Simulation summary

VOBr, chlorine-on-oxygen substitution (Cl$_{\mathrm{O}}$) in a sheet, with 12.5% chlorine by DFT (PBEsol) → electronic DOS in a window of about ±0.4 eV centered on the Fermi energy 0.722 states/eV per atom, electron spin polarization in an energy window around E$_{F}$ 97.97 %, cell spin magnetic moment 17 μB, largest single-site spin moment (m$_{max}$) 1.607 μB
AgCu$_{6}$ in C2/m, monoclinic by PET-OMAD-S (machine-learned potential) → heat of formation 0.0 eV atom⁻¹
WReMoS3Se3, sheet by DFT (PBEsol) (remark: doubtful) → work function Φ 4.2 eV
(111)-oriented vacancy-ordered double perovskite Rb$_{2}$TiCl$_{6}$ surface in Fm$\bar{3}$m, cubic, 11.8 Å slab by SCAN → ionization potential 7.1 eV
In$_{3}$Al$_{5}$GaN$_{9}$ in P31m, trigonal, middle dopant–dopant configuration by DFT (PBE) → lattice constant a 5.679 Å, unit-cell edge length c 16.09 Å, shortest Ga–Ga distance 4.971 Å
(110)-oriented zinc-blende InSb surface, 11.7 Å slab by DFT (PBEsol) (remark: doubtful: it includes the strain energy of another functional's geometry) → surface energy 0.4 J/m²
(11$\bar{2}$0)-oriented Na$_{2}$PtC$_{2}$ surface in P$\bar{3}$m1, trigonal, 6.8 Å slab by SCAN → ionization potential 3.8 eV
Ga4AlAs5 in Cm, (010) surface, 4.1 Å film by DFT (PBE) → theoretical bandgap 1.6 eV; vs experiment: Al0.2Ga0.8As (alloy, F-43m): band gap 1.76 eV (film, low temperature, -400 mV bias, photocurrent onset)
(010)-oriented CoNiCu surface in Imm2, orthorhombic, 7.0 Å slab by DFT (PBEsol) → electronic DOS in a window of about ±0.2 eV centered on the Fermi energy 1.226 states/eV per atom, electron spin polarization in an energy window around E$_{F}$ -74.36 %, largest single-site spin moment (m$_{max}$) 1.822 μB
epsilon-InSe in P$\bar{6}$m2, hexagonal, iodine-on-selenium substitution (ISe) (site 2 of 2), substituted fraction x = 1/16 by PBE+D3(BJ) (remark: doubtful: the moment doesn't fit the electron count, so bands are partly filled on this k-mesh) → theoretical width of the largest electronic gap close to E$_{F}$ 0.215 eV, theoretical energy of the lowest unoccupied state relative to the highest occupied state 0.000 eV; vs experiment: undoped InSe (P-6m2): band gap 1.31 eV (4 K, near-band-edge photoluminescence peak)
LaY$_{2}$LuO$_{6}$ in Cm, monoclinic by MACE-MPA-0 (machine-learned potential) → S-wave velocity of the polycrystalline material 2.525 km/s, elastic-constant Debye temperature T$_{D}$ 346.1 K
(11$\bar{2}$0)-oriented SiC surface in R$\bar{3}$m, rhombohedral, 13.9 Å slab by non-SCC DFTB (tight binding) → surface energy 2.3 J/m²; vs experiment: SiC (hexagonal, P63mc): mean surface energy 3 J/m²
HfNi4P2 in P42/mnm by DFT-LDA (remark: doubtful: it includes the strain energy of another functional's geometry) → heat of formation -0.9 eV atom⁻¹
In$_{2}$Ga$_{2}$AlP$_{5}$ in Cm, monoclinic by PBEsol+D3(BJ) → theoretical bandgap 1.4 eV
Y$_{3}$NbO$_{7}$ in Cmcm, orthorhombic by DFT (PBEsol) → heat of formation -3.4 eV atom⁻¹
BaTiO$_{3}$ in Amm2, orthorhombic, neutral native oxygen interstitial (O$_{\mathrm{i}}$), 30-atom supercell at +2.4% equibiaxial strain parallel to (001), pure elements as reservoirs by DFT-LDA → defect formation energy 1.4 eV